Simulation summary

In experiments on unstrained C (Fd-3m), the smallest direct gap is 7.3 eV (ultraviolet reflectance with Kramers-Kronig analysis).
Task: estimate the vdW-DF-cx result for diamond (C) (+3.6% biaxial strain in the (001) plane, other dimensions held).
Answer: calculated direct band gap 4.793 eV

Task: estimate the r²SCAN+D3(BJ) result for SnW2MoS8 (space group P3m1) (-2% uniaxial strain along [11-20]) (remark: doubtful: the gap is so narrow that the bands may be crossed or inverted).
Answer: calculated direct band gap 1.135 eV

Task: estimate the r²SCAN result for CaAl2SnO6 (space group R-3) (at 3 GPa).
Answer: calculated direct band gap 5.055 eV

Task: estimate the HSE06@PBE result for monoclinic GeSiN2O (space group #8) (-0.75% biaxial strain in the (001) plane).
Answer: calculated direct band gap 5.026 eV